Simulation summary

formula  symmetry  method  volume [Å3/atom]  experimental value
Li4O4Ti  Cmcm  DFT (r2SCAN)  10  -
Li2Al  F-43m  DFT (r2SCAN)  18  -
NaFeO2  I-42d  r2SCAN+U  13  NaFeO2 (Pna21): volume 13.60 Å³/atom (diffraction)
I2La2Ru  R-3m  r2SCAN+rVV10  34  -